Simulation summary

According to r2SCAN+rVV10, LaBiS3 (P21/m) has a volume of 26.0 Å^3/atom.
At the r2SCAN level, CoAl4 (Cmmm) shows a volume of 14.9 Å^3/atom.
At the r2SCAN level, Fe3Al5 (P4/mmm) shows a volume of 12.5 Å^3/atom.
According to r2SCAN, Cu5O4F (P6/mmm) has a volume of 14.1 Å^3/atom.
According to r2SCAN+rVV10, Y2C3Sb (Cm) has a volume of 18.2 Å^3/atom.
Experimentally, MnS2 (Pa-3) has a volume of 18.76 Å³/atom (diffraction). According to r2SCAN+rVV10, MnS2 (P42/nmc) has a volume of 20.9 Å^3/atom.
At the r2SCAN+U level, CuMg4Ni3O8 (C2/m) shows a volume of 9.3 Å^3/atom.
At the r2SCAN+rVV10 level, AgSn2Bi3 (P3m1) shows a volume of 31.6 Å^3/atom.
At the r2SCAN level, Al2ZrO5 (Cmcm) shows a volume of 9.5 Å^3/atom.
At the r2SCAN level, Fe2Ni3Zn (Cmmm) shows a volume of 11.5 Å^3/atom.
At the r2SCAN level, Mn2HfSe4 (Cmmm) shows a volume of 22.8 Å^3/atom.
At the r2SCAN+rVV10 level, ZrS2 (P21/m) (no spin) shows a volume of 20.3 Å^3/atom.